CdZnS2 (space group P-4m2) by DFT-HSE06 -> volume 22.6 Å³ per atom
silver gallium oxide AgGaO2 (space group Pna21) by DFT-r2SCAN -> volume 13.6 Å³ per atom [measured: volume = 13.59 Å³/atom (293 K, diffraction)]
Ca7Sb3N2 (space group I4/mmm) by DFT-r2SCAN -> volume 24.8 Å³ per atom
magnesium zirconium carbide MgZr4C3 (space group P63/mmc), no spin by DFT-r2SCAN -> volume 16.2 Å³ per atom
cadmium tin arsenide CdSnAs2 (space group P-4m2) by r2SCAN+rVV10 -> volume 27.9 Å³ per atom
Ca4Nb25O40 (space group P2/m) by DFT-r2SCAN -> volume 12.8 Å³ per atom
As2Te (space group P-3m1) by r2SCAN+D4 -> volume 25.1 Å³ per atom
tetragonal Fe2B by DFT-r2SCAN -> volume 9.2 Å³ per atom [measured: volume = 9.24 Å³/atom (diffraction)]
palladium sulfide Pd16S7 (space group I-43m) by DFT-r2SCAN -> volume 15.8 Å³ per atom [measured: volume = 15.48 Å³/atom (diffraction)]
Cu2B2Se3S (space group C2) by DFT-r2SCAN -> volume 16.1 Å³ per atom
AgHgSeF (space group Pmma) by DFT-r2SCAN -> volume 21.6 Å³ per atom
Zn3Te2Se (space group Cc) by r2SCAN+rVV10 -> volume 26.2 Å³ per atom